DFT-r2SCAN predicts that NbCuAg [P63/mmc] has an average volume per atom of 15.3 Å3/atom.

As measured, PtTi3 (Pm-3n) has a volume of 15.91 Å³/atom (diffraction). mBEEF gives A15 PtTi₃ an average volume per atom of 15.6 Å3/atom.

PBEsol0+SOC predicts that Mg3Cd3Se5Te [P3m1] has an average volume per atom of 27.8 Å3/atom.

Experiment gives unstrained CdS (F-43m) a volume of 24.81 Å³/atom (diffraction). PET-OMat-S (machine-learned potential) predicts that hawleyite (cadmium sulfide) (+1% uniaxial strain along [001]) has an average volume per atom of 26.2 Å3/atom.